TiHfCN (R3m) by PBEsol -> average DOS within approximately ±0.2 eV of the Fermi level 0.294 states/eV per atom, average v_F 6.726 10⁵ m/s
B2 CoAl, (110) face, film 12.0 angstroms in thickness by r2SCAN -> average DOS within approximately ±0.2 eV of the Fermi level 0.450 states/eV per atom
Mn3Pt (P63/mmc) by revPBE (remark: doubtful) -> average DOS within approximately ±0.2 eV of the Fermi level 0.540 states/eV per atom
AuCu3-type LaPb3, (111) face, film 11.5 angstroms in thickness by WC (remark: doubtful) -> average DOS within approximately ±0.2 eV of the Fermi level 0.803 states/eV per atom
CsCl-type CoFe, (110) face, film 7.9 angstroms in thickness by PBE -> average DOS within approximately ±0.2 eV of the Fermi level 0.637 states/eV per atom, spin polarization near the Fermi level -54.37 %, max. atomic spin moment m_s 2.918 Bohr magnetons
L12 Fe3Pt (Pm-3m) by PBEsol -> average DOS within approximately ±0.2 eV of the Fermi level 1.158 states/eV per atom, average v_F 3.181 10⁵ m/s, spin polarization near the Fermi level -36.50 %, max. atomic spin moment m_s 2.575 Bohr magnetons [experimental value: ordered moment 2.7 μB (for Fe)]
FeCl2 (R-3m), sheet, 2 layers by rev-vdW-DF2 -> average DOS within approximately ±0.2 eV of the Fermi level 0.802 states/eV per atom, spin polarization near the Fermi level -100 %, max. atomic spin moment m_s 3.498 Bohr magnetons
Nb2CP (P63/mmc), (11-20) surface, 8.2 Å film by r2SCAN -> average DOS within approximately ±0.2 eV of the Fermi level 0.592 states/eV per atom
LaAu (Cmcm), (010) surface, 22.7 Å film by PW91 -> average DOS within approximately ±0.2 eV of the Fermi level 0.879 states/eV per atom
Ni2MnGa (I4/mmm) by PBEsol -> average DOS within approximately ±0.2 eV of the Fermi level 0.445 states/eV per atom, average v_F 4.510 10⁵ m/s, spin polarization near the Fermi level 7.08 %, max. atomic spin moment m_s 3.139 Bohr magnetons [experimental value: Ni2MnGa (Fm-3m): ordered moment 3.05 μB (for Mn, 220 K, powder neutron diffraction)]
PtPdSi2 (Pmc21) by PBE -> average DOS within approximately ±0.2 eV of the Fermi level 0.275 states/eV per atom
ordered PtGe0.5Si0.5 (Pmma), (100) face, film 9.8 angstroms in thickness by PBEsol -> average DOS within approximately ±0.2 eV of the Fermi level 0.188 states/eV per atom
PtPdSi (I-4m2), (100) face, film 8.1 angstroms in thickness by PBE -> average DOS within approximately ±0.2 eV of the Fermi level 0.443 states/eV per atom
TaMo (Cmmm) by PBEsol -> average DOS within approximately ±0.2 eV of the Fermi level 0.673 states/eV per atom, average v_F 6.871 10⁵ m/s
WGeSi (I4mm) by LDA -> average DOS within approximately ±0.2 eV of the Fermi level 0.162 states/eV per atom, average v_F 4.911 10⁵ m/s
PtCoO2 (R-3m) by LDA (remark: doubtful) -> average DOS within approximately ±0.2 eV of the Fermi level 0.212 states/eV per atom
FeCoNi (Imm2) by LDA (remark: doubtful) -> average DOS within approximately ±0.2 eV of the Fermi level 1.210 states/eV per atom, spin polarization near the Fermi level -51.66 %
marcasite FeTe2 (Pnnm), (010) surface, 9.2 Å film by PBEsol (remark: doubtful) -> average DOS within approximately ±0.2 eV of the Fermi level 0.895 states/eV per atom
ferrite (Fe) by LDA (VWN) -> average DOS within approximately ±0.2 eV of the Fermi level 1.002 states/eV per atom, average v_F 3.958 10⁵ m/s, spin polarization near the Fermi level 44.49 %, max. atomic spin moment m_s 2.165 Bohr magnetons [experimental value: ordered moment 2.2 μB (for Fe, by neutron scattering)]
Ag, (110) face, film 4.2 angstroms in thickness by revPBE+D3(BJ) (remark: doubtful) -> average DOS within approximately ±0.2 eV of the Fermi level 0.314 states/eV per atom
AgAuIn2O4 (P-6m2) by PBE+D3 (remark: doubtful) -> average DOS within approximately ±0.2 eV of the Fermi level 0.074 states/eV per atom
WC-type TaC, (11-20) face, film 9.1 angstroms in thickness by PBE -> average DOS within approximately ±0.2 eV of the Fermi level 0.550 states/eV per atom
B1 CdO, (001) face, film 9.4 angstroms in thickness by optB86b-vdW -> average DOS within approximately ±0.2 eV of the Fermi level 0.171 states/eV per atom
TaPbPCl (P3m1) by rSCAN -> average DOS within approximately ±0.2 eV of the Fermi level 0.333 states/eV per atom
1T-TiSe2 (P-3m1), sheet, 1 layer by r2SCAN -> average DOS within approximately ±0.2 eV of the Fermi level 0.249 states/eV per atom
alpha-Sr2VO4 (I4/mmm), (001) face, film 18.9 angstroms in thickness by AM05 -> average DOS within approximately ±0.2 eV of the Fermi level 0.352 states/eV per atom, spin polarization near the Fermi level 83.71 %, max. atomic spin moment m_s 0.713 Bohr magnetons
Ba3Al2Si2 (Immm), (100) face, film 4.3 angstroms in thickness by r²SCAN+rVV10 -> average DOS within approximately ±0.2 eV of the Fermi level 1.043 states/eV per atom
MnPdNiAl (P4mm) by PBE -> average DOS within approximately ±0.2 eV of the Fermi level 0.540 states/eV per atom, average v_F 4.890 10⁵ m/s, spin polarization near the Fermi level -27.88 %, max. atomic spin moment m_s 3.622 Bohr magnetons, VRH shear modulus G 38.08 GPa, Hill Young's modulus E_H 105.1 GPa
ordered Hf0.25Ti0.75 (Imm2), (100) face, film 9.0 angstroms in thickness by revPBE -> average DOS within approximately ±0.2 eV of the Fermi level 1.037 states/eV per atom
MoP (P-6m2), (11-20) surface, 4.8 Å film by PBEsol (remark: doubtful) -> average DOS within approximately ±0.2 eV of the Fermi level 0.405 states/eV per atom
orthorhombic NiGe (Pnma), (100) surface, 5.3 Å film by PBEsol (remark: doubtful) -> average DOS within approximately ±0.2 eV of the Fermi level 0.526 states/eV per atom
C49 ZrSi2, (110) face, film 10.7 angstroms in thickness by PBEsol -> average DOS within approximately ±0.2 eV of the Fermi level 0.358 states/eV per atom